Computed values

Task: estimate the HSE06 hybrid DFT result for chalcopyrite cadmium germanium phosphide.
Answer: computed direct gap E_g^dir 1.75 eV and computed band-gap energy (incl. SOC) 1.74 eV
Measurements on it find a band gap of 1.8 eV.

Task: estimate the HSE06 hybrid DFT result for FeSi-type ruthenium monosilicide.
Answer: computed direct gap E_g^dir 0.83 eV and computed band-gap energy (incl. SOC) 0.65 eV
Experiment gives it a band gap of 0.26 eV (electrical transport).

Q: What does HSE06 hybrid DFT give for monoclinic Ag2HgSiSeS3 (space group Cm)?
A: The computed direct gap E_g^dir is 1.52 eV and the computed band-gap energy (incl. SOC) is 1.33 eV.

Q: What does HSE06 hybrid DFT give for orthorhombic PaVO5 (space group Pbcm)?
A: The computed direct gap E_g^dir is 3.17 eV.

Task: estimate the HSE06 hybrid DFT result for orthorhombic lithium digermanate (space group Ccc2).
Answer: computed direct gap E_g^dir 5.48 eV and computed band-gap energy (incl. SOC) 5.33 eV

Task: estimate the HSE06 hybrid DFT result for monoclinic Cs2GeSe4 (space group C2/m).
Answer: computed direct gap E_g^dir 2.66 eV

Task: estimate the HSE06 hybrid DFT result for Y2Te5O13 (space group P-1).
Answer: computed direct gap E_g^dir 4.38 eV, calculated density 5.34 g/cm³ and formation energy with respect to competing phases -10 meV/atom

Q: What does r2SCAN meta-GGA give for hexagonal perovskite barium nickelate?
A: The computed direct gap E_g^dir is 1.73 eV.

Task: estimate the HSE06 hybrid DFT result for tetragonal ordered Mg0.2Zn0.8Te (space group I-4).
Answer: computed direct gap E_g^dir 2.49 eV

Task: estimate the HSE06 hybrid DFT result for cubic ordered Mg0.75Cd0.25Se (space group P-43m).
Answer: computed direct gap E_g^dir 2.99 eV

Q: What does HSE06 hybrid DFT give for CaB2C6 (space group Amm2)?
A: The computed direct gap E_g^dir is 1.03 eV.

Task: estimate the HSE06 hybrid DFT result for trigonal Ba3Ga3SbSi2O14 (space group P321).
Answer: computed direct gap E_g^dir 5.50 eV, calculated density 5.21 g/cm³ and formation energy with respect to competing phases -28 meV/atom

Q: What does HSE06 hybrid DFT give for pyrite-type CdS2?
A: The computed direct gap E_g^dir is 2.45 eV, the computed band-gap energy (incl. SOC) is 2.19 eV, the calculated density is 4.58 g/cm³ and the formation energy with respect to competing phases is 86 meV/atom.

Q: What does HSE06 hybrid DFT give for monoclinic silver plumbite (space group C2/c)?
A: The computed direct gap E_g^dir is 2.65 eV.

Task: estimate the HSE06 hybrid DFT result for rhombohedral Ag3SbTe3 (space group R-3).
Answer: computed direct gap E_g^dir 1.14 eV

Task: estimate the r2SCAN+U result for HfV3O9 (space group Cc).
Answer: computed direct gap E_g^dir 0.83 eV and computed band-gap energy (incl. SOC) 0.67 eV

Task: estimate the HSE06 hybrid DFT result for monoclinic ScV3O9 (space group P21/m) (NSP calculation).
Answer: computed direct gap E_g^dir 1.95 eV and calculated density 4.36 g/cm³

Q: What does HSE06 hybrid DFT give for triclinic Cu2ZnSnSeS3 (space group P1)?
A: The computed direct gap E_g^dir is 1.29 eV, the calculated density is 4.81 g/cm³ and the formation energy with respect to competing phases is 4 meV/atom.

Task: estimate the r2SCAN+rVV10 result for orthorhombic AgZnInTe3 (space group C2221).
Answer: computed direct gap E_g^dir 0.82 eV

Task: estimate the HSE06 hybrid DFT result for LaZnB5O10 (space group P21/c).
Answer: computed direct gap E_g^dir 7.23 eV

Q: What does HSE06 hybrid DFT give for LiCaAlN2 (space group P21/c)?
A: The computed direct gap E_g^dir is 4.04 eV.

Q: What does HSE06 hybrid DFT give for tetragonal barium bromide chloride (space group P4/nmm)?
A: The computed direct gap E_g^dir is 5.41 eV.

Q: What does HSE06 hybrid DFT give for CaCuSb (space group P63/mmc)?
A: The computed direct gap E_g^dir is 1.20 eV and the computed band-gap energy (incl. SOC) is 0.10 eV.

Q: What does HSE06 hybrid DFT give for cubic double perovskite strontium aluminum tantalate?
A: The computed direct gap E_g^dir is 5.23 eV and the computed band-gap energy (incl. SOC) is 5.13 eV.